Task: estimate the DFT (PBE) result for a (110)-oriented zinc blende BP surface (film thickness 11.2 Å).
Answer: ionization potential (IP) 5.5 eV

Q: What does revPBE give for a neutral oxygen vacancy in a sheet of LiOH (cell size N_atoms = 24) (remark: doubtful)?
A: The ionization potential (IP) is 4.9 eV.

Q: What does DFT (PBE) give for a sheet of Ge₃AsP₂ (remark: doubtful)?
A: The ionization potential (IP) is 5.5 eV.

Q: What does r2SCAN meta-GGA give for the (110) surface of orthorhombic tridymite (SiO2) [C2221] (4.4 Å film)?
A: The ionization potential (IP) is 8.8 eV.
Experimentally, SiO2 (amorphous) has an ionisation energy of 9.4 eV.

Task: estimate the DFT-LDA result for the (11-20) surface of InAl2BSb4 [R3m] (8.4 Å film).
Answer: ionization potential (IP) 4.9 eV

Task: estimate the DFT (PBEsol) result for a sheet of PtS₂ [P-3m1] (1L).
Answer: ionization potential (IP) 6.4 eV

Q: What does r2SCAN+rVV10 give for the (10-10) surface of wurtzite MgO [P63mc] (14.3 Å film)?
A: The ionization potential (IP) is 5.7 eV.
Measurements on MgO (Fm-3m) find an ionisation energy of 6.7 eV (MIES).

Task: estimate the DFT (PBEsol) result for the (001) surface of HfTiO4 [P2/c] (5.1 Å film).
Answer: ionization potential (IP) 6.1 eV

Q: What does DFT (PBEsol) give for the (110) surface of ThSiO4 [I41/amd] (10.1 Å film)?
A: The ionization potential (IP) is 7.1 eV.

Q: What does LAK give for a sheet of CdCl2-type CoCl2 [R-3m] (4 layers)?
A: The ionization potential (IP) is 7.0 eV.

Task: estimate the PBE+D3(BJ) result for a (010)-oriented Bi₂AgS₃Br surface [P2₁/m] (film thickness 4.0 Å).
Answer: ionization potential (IP) 5.5 eV

Task: estimate the DFT-LDA result for a sheet of BN [P-6m2] (thickness of 3 layers).
Answer: ionization potential (IP) 6.1 eV

Q: What does DFT (PBE) give for a sheet of GaS?
A: The ionization potential (IP) is 6.4 eV.

Task: estimate the DFT (PBEsol) result for a (11-20)-oriented GaIn₂As₃ surface [P3m1] (film thickness 4.2 Å).
Answer: ionization potential (IP) 5.2 eV

Q: What does PBE+D4 give for a sheet of InSbSe₃ [R3m] (thickness of 2 layers) (remark: doubtful)?
A: The ionization potential (IP) is 4.9 eV.

Task: estimate the DFT-LDA result for a sheet of orthorhombic GeSe (thickness of 3 layers).
Answer: ionization potential (IP) 4.5 eV
Experimentally, GeSe (orthorhombic (GeS-type, Pnma)) has an ionisation energy of 5.47 eV (photoemission).

Q: What does r2SCAN+D3(BJ) give for a sheet of CdCl2 [P-4m2] (3 layers)?
A: The ionization potential (IP) is 8.2 eV.

Task: estimate the HSE06 hybrid DFT result for a (100) film of Al₅P₃As₂ (thickness ≈ 8 Å, indexed as {110} in the underlying cubic cell).
Answer: ionization potential (IP) 6.1 eV

Task: estimate the DFT (PBE) result for the (010) surface of BaCa2F6 [Immm] (11.7 Å film).
Answer: ionization potential (IP) 7.1 eV

Q: What does r2SCAN meta-GGA give for a neutral tellurium vacancy (next to 3 Ge and 3 Sb) in a sheet of GeSb₂SeTe₃ (cell size N_atoms = 28) (remark: doubtful)?
A: The ionization potential (IP) is 6.0 eV.

Task: estimate the DFT (PBEsol) result for the (100) surface of KLaTi2O6 [I-42m] (5.5 Å film).
Answer: ionization potential (IP) 5.1 eV

Task: estimate the r2SCAN+D3(BJ) result for the (100) surface of Be2Cd3S4Te [I-4m2] (3.9 Å film).
Answer: ionization potential (IP) 4.5 eV

Task: estimate the DFT (PBEsol) result for the (11-20) surface of SnSi3C4 [P3m1] (8.0 Å film).
Answer: ionization potential (IP) 5.1 eV

Q: What does DFT-LDA give for a sheet of 1T-HfSe₂ [P-3m1] (thickness of 2 layers)?
A: The ionization potential (IP) is 5.7 eV.

Q: What does PBE+D3(BJ) give for a sheet of CdZnCl4 [C2/m] (2 layers)?
A: The ionization potential (IP) is 7.8 eV.

Task: estimate the DFT (PBEsol) result for the (11-20) surface of SnSi3 [R3m] (8.1 Å film, hydrogen-capped).
Answer: ionization potential (IP) 4.6 eV

Task: estimate the rev-vdW-DF2 result for a sheet of SnHf₂S₆ [C2/m] (thickness of 2 layers).
Answer: ionization potential (IP) 6.7 eV

Q: What does PBE+D4 give for a (110)-oriented α-CsCl surface (film thickness 5.6 Å)?
A: The ionization potential (IP) is 5.4 eV.
In the lab, CsCl (Pm-3m) shows an ionisation energy of 7.71 eV (photoelectric threshold).

Q: What does HSE06@PBE give for a (100)-oriented monoclinic GaInO₃ surface (film thickness 19.1 Å)?
A: The ionization potential (IP) is 7.9 eV.

Task: estimate the DFT (PBEsol) result for a (11-20)-oriented Li₅NaP₂ surface [P3m1] (film thickness 8.6 Å).
Answer: ionization potential (IP) 3.5 eV

Task: estimate the HSE06@PBE result for a (100)-oriented Li₂BaGeS₄ surface [I-42m] (film thickness 16.7 Å).
Answer: ionization potential (IP) 6.8 eV

Task: estimate the r2SCAN+rVV10 result for a (001)-oriented SnBa₂O₄ surface [I4/mmm] (film thickness 20.2 Å).
Answer: ionization potential (IP) 3.9 eV